Simulation summary

Q: What does r2SCAN+U give for WMoH2Br4 [C2/m]?
A: The V/N is 25.8 A^3/atom.

Task: estimate the r2SCAN result for Gd2Mg3Tl3 [#65].
Answer: V/N 25.2 A^3/atom

Q: What does r2SCAN give for Sr3BiCrO3 [#176]?
A: The V/N is 21.5 A^3/atom.

Q: What does PBE give for ZrCrSi [#129] (NSP calculation)?
A: The V/N is 15.7 A^3/atom.

Task: estimate the r2SCAN+rVV10 result for Cs2LiBiF6 [#225].
Answer: V/N 17.2 A^3/atom

Task: estimate the r2SCAN result for LiScZr2O6 [#26].
Answer: V/N 11.6 A^3/atom

Q: What does r2SCAN+U give for MoBrF2 [#141]?
A: The V/N is 24.2 A^3/atom.

Task: estimate the r2SCAN result for Li10Ir4Ga5 [#166].
Answer: V/N 13.5 A^3/atom

Task: estimate the r2SCAN result for Cs3SbS3 [R3c].
Answer: V/N 39.8 A^3/atom

Task: estimate the PBE result for La3W2N7 [#42].
Answer: V/N 14.1 A^3/atom

Q: What does r2SCAN give for Gd4N3H2F [#160]?
A: The V/N is 13.5 A^3/atom.

Q: What does HSE06 give for Na2PtH6 [#225]?
A: The V/N is 10.9 A^3/atom.

When GaF3 (R-3c) is measured, the volume is 11.77 Å³/atom (293 K, diffraction).
Task: estimate the r2SCAN+U result for GaF3 [R-3c].
Answer: V/N 11.5 A^3/atom

Q: What does rev-vdW-DF2 give for HgBrCl [Pnma]?
A: The V/N is 29.8 A^3/atom.

Q: What does r2SCAN+rVV10 give for CaLaNiO4 [#107]?
A: The V/N is 12.2 A^3/atom.

When Ag2Se (P212121) is measured, the volume is 19.86 Å³/atom (290 K, diffraction).
Q: What does r2SCAN give for Ag2Se [#64]?
A: The V/N is 20.8 A^3/atom.

Task: estimate the r2SCANh result for Na3Li3OS2 [I-4m2].
Answer: V/N 16.2 A^3/atom

Q: What does r2SCAN give for LaRe2Ru2Si2 [#65] (NSP calculation)?
A: The V/N is 16.8 A^3/atom.

Task: estimate the r2SCAN+rVV10 result for RbSrCl3 [#62].
Answer: V/N 30.0 A^3/atom

In experiments on Rb2AgVSe4 (Fddd), the volume is 30.71 Å³/atom (diffraction).
Task: estimate the r2SCAN+rVV10 result for Rb2AgVSe4 [#70].
Answer: V/N 30.3 A^3/atom

Task: estimate the r2SCAN+rVV10 result for Cs2AcBr5 [#11].
Answer: V/N 43.0 A^3/atom

Q: What does PBE give for LiMnCoNi [#216]?
A: The V/N is 11.0 A^3/atom.

Q: What does PBE give for AgMnF4 [R-3]?
A: The V/N is 15.4 A^3/atom.

Task: estimate the r2SCAN+rVV10 result for ZrBr2 [#160].
Answer: V/N 24.9 A^3/atom